Simulation summary

| formula | space group | method | remark | result | experiment |
|---|---|---|---|---|---|
| Ag₃P₁₁ | Cm, No. 8 | HSE06 | - | volume 20.7 Å3/atom | volume = 20.31 Å³/atom (diffraction) |
| PaCF | C2/m, No. 12 | rev-vdW-DF2 | - | volume 14.2 Å3/atom | - |
| BiScS₃ | Pnma, No. 62 | r2SCAN+rVV10 | - | mass per unit volume 5.01 g/cm3; cohesive energy (E_coh) 4.51 eV/atom | - |
| Ni₂GeSi | P2₁/m, No. 11 | r2SCAN | - | ratio of the two largest principal plasma energies (smaller/larger) 0.98; solar absorptance of a flat surface 45 %; visible light transmission (VLT) at 10 nm film thickness 21 %; plasmonic figure of merit −ε′/ε″ at 633 nm 0.00; 633 nm reflectivity 54 %; variation of reflectance R with polarisation at 633 nm 7 points | - |
| CaNiGa₂ | Cmcm, No. 63 | r2SCAN | - | computed bandgap 0.00 eV | - |
| Ti₃P (210) | P4₂/n, No. 86 | r2SCAN | - | specific surface energy 2.16 J/m² | - |
| NiAlO₃ | P-1, No. 2 | r2SCAN | - | formation energy -2.11 eV/atom | - |
| Ti₃ZnO (001) | P4/mbm, No. 127 | PBEsol | - | specific surface energy 1.83 J/m² | - |
| Y₂O₃ (yttrium oxide) | R-3c, No. 167 | r2SCAN | - | bulk modulus K 148 GPa | Y2O3 (Ia-3): bulk modulus = 145 GPa |
| Sr2NiMoO6 | I4/m | Boltzmann equation in r2SCAN+U | without scattering by spins | κ_lat anisotropy ratio (max/min) at 300 K from BTE calculations using r2SCAN with a Hubbard U correction 1.21; smallest principal value of the lattice thermal conductivity tensor at 300 K from the Boltzmann transport equation with r²SCAN+U 2.52 W m⁻¹ K⁻¹; average lattice thermal conductivity at 300 K from the Boltzmann transport equation with r2SCAN+U 2.69 W m⁻¹ K⁻¹; r2SCAN+U direction-averaged lattice thermal conductivity κL for 50 nm grains at 300 K 2.3 W m⁻¹ K⁻¹ | - |
| GaTa₃O₉ | Pmc2₁, No. 26 | r2SCAN | - | volume 12.1 Å3/atom | - |
| La₃VO₆ | Cmc2₁, No. 36 | r2SCAN+U | - | mass per unit volume 5.85 g/cm3; formation energy with respect to competing phases 64 meV atom⁻¹ | - |